ZrRhAl2 (Cmcm, #63) was studied in r2SCAN, where its E_f equals -0.85 eV atom⁻¹.
Within r2SCAN, LaZr2Si (P42/n) is found to have an E_f of -0.40 eV atom⁻¹.
Measurements on MgTiO3 (geikielite, rhombohedral, R-3) find a formation enthalpy of -1573 kJ/mol (298 K). magnesium titanate (MgTiO3) (Ibca, #73) was studied in r2SCAN, where its E_f equals -3.22 eV atom⁻¹.
Within r²SCANh, Sr24MnNbW6N32 (Cm, #8) is found to have an E_f of -1.04 eV atom⁻¹.
LiLa3N (Pm-3m, #221) was studied in r²SCAN+rVV10, where its E_f equals -0.57 eV atom⁻¹.
As measured, MgTe (P63mc) has a formation enthalpy of -208 kJ/mol (powder, tabulated experimental enthalpy). Within HSE06+D3, zinc-blende magnesium telluride is found to have an E_f of -0.97 eV atom⁻¹.
MgTiGe3O9 (P-1, #2) was studied in r2SCAN, where its E_f equals -2.29 eV atom⁻¹.
Within r2SCAN, YCoAl (Pnma) is found to have an E_f of -0.35 eV atom⁻¹.
Within r2SCAN, Cu4Ga (I4/m) is found to have an E_f of -0.08 eV atom⁻¹.
Within r²SCAN+rVV10, Ag2CdSnSe2S2 (Pc) is found to have an E_f of -0.41 eV atom⁻¹.
Within r2SCAN, Ho6Ir5 (Immm, #71) is found to have an E_f of -0.95 eV atom⁻¹.
SnSbTe3 (P21/m) was studied in r²SCAN+rVV10, where its E_f equals -0.17 eV atom⁻¹.
Within r2SCAN, Pd2ThSe2 (P-3m1, #164) is found to have an E_f of -1.09 eV atom⁻¹.
Within r²SCANh, ThAgAsO (P4/nmm) is found to have an E_f of -2.09 eV atom⁻¹.
Within r²SCAN+rVV10, LiTlO2 (P-3m1, #164) is found to have an E_f of -1.18 eV atom⁻¹.
Pd5Be4Se (I4/mmm, #139) was studied in PBEsol, where its E_f equals -0.55 eV atom⁻¹.